Calculated properties

Compound & Symmetry & System & Functional & Result & experimental value \\
\hline
TiB2 & R-3m & - & RPA@r²SCAN & formation energy -0.7 eV per atom & TiB2 (P6/mmm): formation enthalpy = -314.9 kJ/mol (298 K, phase equilibria) \\
In2Al2NAs3 & Pmm2 & +1% uniaxial strain along [001] & hybrid DFT (HSE06) & calculated band gap 0.0 eV & - \\